Formula  Space group  Case  measured  Functional  Remark  Result
TiRu6Si5  Cmmm, No. 65  +1% uniaxial strain along [010]  -  GGA-PBEsol  -  density of states within about 0.4 eV of the Fermi level 0.203 states/eV per atom; energy relative to the unstrained cell 1.149 meV/atom; uniaxial stress, positive in tension 2.893 GPa
Y2Pd3ZnSi4  P-4m2, No. 115  -  -  PET-OMAD-S (machine-learned potential)  -  lowest optical phonon at the zone centre (negative if imaginary) 73.13 cm⁻¹
Pd4Ni4Pt  I4/mmm, No. 139  -  -  EV93  -  density of states within about 0.2 eV of the Fermi level 1.448 states/eV per atom; spin polarisation near the Fermi level -78.11 %; largest spin moment on one atom 0.861 μB
MgCdHgS3  C222_1, No. 20  -  -  GGA-PBEsol  -  shear modulus (Hill average) 16.87 GPa; Young's modulus (Hill average) 46.24 GPa; Poisson's ratio (Hill average) 0.371; longitudinal speed of sound in a polycrystal 4.071 km/s; transverse speed of sound in a polycrystal 1.845 km/s
Ti2CrPt9  P4/mmm  -2% biaxial strain in the (110) plane  -  GGA-PBEsol  -  density of states within about 0.4 eV of the Fermi level 0.687 states/eV per atom; spin polarisation near the Fermi level 44.81 %; largest spin moment on one atom 2.975 μB; energy relative to the unstrained cell 18.02 meV/atom; mean in-plane stress, positive in tension -9.771 GPa
BaVMnP2  F222, No. 22  -  -  r²SCAN  not the ground state; doubtful: the cell isn't fully relaxed  calculated band gap 0.00 eV
n-butane (C4H10)  -  -3.6% biaxial strain in the (001) plane  C4H10 (P21/c): a = 5.708, b = 5.174, c = 7.87 Å (65 K, neutron powder diffraction, on the paper's own axes)  HSE06+D3  doubtful: two programs disagree under rVV10  lattice constant a 5.426 Å; lattice constant b 4.933 Å; lattice constant c 7.918 Å
Ba2TlVO6  R-3, No. 148  on the lattice of Ba2TlNbO6  -  DD-r2SCANH  -  calculated smallest direct gap 2.445 eV
Zr3S2Se2Te2  P3m1  -  -  optB88-vdW  -  density of states within about 0.2 eV of the Fermi level 0.376 states/eV per atom
TiNb2Pt4Al  R-3m, No. 166  -  -  MS-PBEl  -  volume 15.9 Å³ per atom
In4S2Se3Te  Pm, No. 6  -  -  rev-vdW-DF2  -  volume 26.8 Å³ per atom
TaAg  Pm-3m  -  -  r²SCAN  -  reflectance at 589 nm 53.20 %; refractive index at 589 nm 2.622; extinction coefficient at 589 nm 3.048; refractive index at 193 nm 2.324; extinction coefficient at 193 nm 2.240